Calculated properties

Calculations on rock-salt barium selenide (at 1 GPa) with GGA-PBEsol yield a volume of 34.3 Å³ per atom. When BaSe (Fm-3m) at ambient pressure is measured, the volume is 35.94 Å³/atom (diffraction).
Calculations on Ti4CN3 in Cmmm (+3.6% uniaxial strain along [001]) with GGA-PBE yield a volume of 9.9 Å³ per atom.